Calculated properties

1. monoclinic K2NbO6Ta (Cm): PBEsol (remark: without LO-TO splitting) highest phonon wavenumber at q = 0 (without LO–TO splitting) 822 cm⁻¹
2. tetragonal F5Fr2Zn (P4/mmm), +2% uniaxial strain along [110]: PET-MAD-S 1.6 (machine-learned potential) (remark: without LO-TO splitting) highest phonon wavenumber at q = 0 (without LO–TO splitting) 375 cm⁻¹
3. ScTaN2O (Pmc21), on the lattice of YTaN2O: HSE06 theoretical bandgap energy 2.2 eV
4. tetragonal Mo3Nb5 (P4/mmm), +2% biaxial strain in the (100) plane: PBEsol frequency of the lowest Γ-point optical mode (negative values denote imaginary frequencies) 48.11 cm⁻¹
5. hexagonal NbPt2 (P6/mmm), at 12 GPa: vdW-DF-cx density of states N(E) averaged over approximately E_F ± 0.2 eV 1.150 states/eV per atom, ⟨v_F⟩ 4.372 10⁵ m/s
6. cubic Ag2BPd6 (Fm-3m): PET-MAD-S 1.6 (machine-learned potential) (remark: without LO-TO splitting) highest phonon wavenumber at q = 0 (without LO–TO splitting) 529 cm⁻¹
7. trigonal In3Ni2 (P-3m1): PBEsol V/N 17 Å^3/atom; vs experiment: volume 17.65 Å³/atom (diffraction)
8. Zr2N2O (I4/mmm): r²SCAN (remark: doubtful: two programs disagree under PBEsol) average linear thermal expansion coefficient at 300 K 0.738 ×10⁻⁶ K⁻¹
9. monoclinic In3Sc2Se6Y (C2/m): r²SCAN theoretical minimum direct band gap 1.000 eV
10. monoclinic CuGaHg2STe3 (Cm): r²SCAN mean bond length at the Te site for 4-fold coordination 2.727 Å
11. trigonal As2Ga2InSb (P3m1): PBEsol incompressibility 55 GPa
12. monoclinic Ca4CdCuO6 (C2/m): r²SCAN (remark: doubtful) harmonic average of the effective mass of holes over crystal directions 1.785 m_e
13. Co3PdGeSi3 (R3): PBEsol incompressibility 204 GPa
14. Ga2Al2As3Sb (Cmm2): r²SCAN (remark: without LO-TO splitting) highest phonon wavenumber at q = 0 (without LO–TO splitting) 364 cm⁻¹
15. Ru2Rh (R32): rMS-RPBEl V/N 14 Å^3/atom
16. orthorhombic Br4FrK3 (Cmmm): HSE06 theoretical bandgap energy 5.2 eV
17. monoclinic H3LiO2 (C2/m): LDA (remark: doubtful: it includes the strain energy of another functional's geometry) heat of formation -1.5 eV/atom; vs experiment: formation enthalpy -188.77 kcal/mol (single crystal, 298 K)
18. tetragonal As2Ga3N (I-4m2): PET-OMat-S+D3(BJ) (machine-learned potential) (remark: without LO-TO splitting) highest phonon wavenumber at q = 0 (without LO–TO splitting) 440 cm⁻¹
19. orthorhombic IrRh3 (Cmmm): PBEsol V/N 14 Å^3/atom
20. cubic BiCu4In4Sb3 (P-43m): AM05 (remark: doubtful) density of states N(E) averaged over approximately E_F ± 0.4 eV 0.482 states/eV per atom
21. TaZnSi2 (P4/mmm): rev-vdW-DF2 heat of formation 0.1 eV/atom
22. triclinic PtS3Se3Sn2 (P1): r²SCAN harmonic average of the effective mass of holes over crystal directions 0.496 m_e
23. monoclinic SbSc4Te4 (C2/m): N12 V/N 26 Å^3/atom
24. Nb2Pt (I4/mcm), at 9 GPa: PBEsol density of states N(E) averaged over approximately E_F ± 0.2 eV 0.942 states/eV per atom